At the DFT-PBEsol level, AlB2N3 [Cmc2_1] shows a maximum zone-centre phonon frequency ω_max of the modelled cell of 996.1 cm⁻¹ and a mixing energy relative to AlN and BN in the P63mc structure of 150.2 meV/atom. According to DFT-PBE, the magnesium zinc oxide Mg2ZnO3 [Immm] has a mean atomic volume of 10 A^3/atom. In the lab, Ta2N (P-31m) shows a = 5.285, c = 4.919 Å. At the DFT-PBE level, hexagonal Ta2N [P-31m] shows a cell parameter a of 5.317 Å and a unit cell dimension c of 4.959 Å. According to DFT-PBEsol, a (100) slab of lanthanum copper cobalt germanide LaCuCoGe2 [I-4m2] (8.3 Å thick layer) has a surface formation energy of 1.4 J/m². At the DFT (LDA) level, a two-dimensional (2D) nanosheet of BiP2V3C6 (remark: doubtful) shows a CBM depth below vacuum of 5.9 eV. At the DFT-PBE level, a (110) slab of zinc-blende SiSn (film thickness: 6.4 Å, termination: H) shows an ionization potential of 4.7 eV. According to DFT-PBE, GeSn3Si2N8 [Pm] has a computed band gap Eg of 1.0 eV. At the DFT-PBEsol level, a neutral missing Sc atom (V(Sc)) in yttrium scandium indium nitride Y3Sc2InN6 [P2/m] (supercell size: 24 atoms) shows a mean outward relaxation of the nearest neighbours around the defect of 0.198 Å and a maximum host-atom displacement Δr_max of 0.246 Å.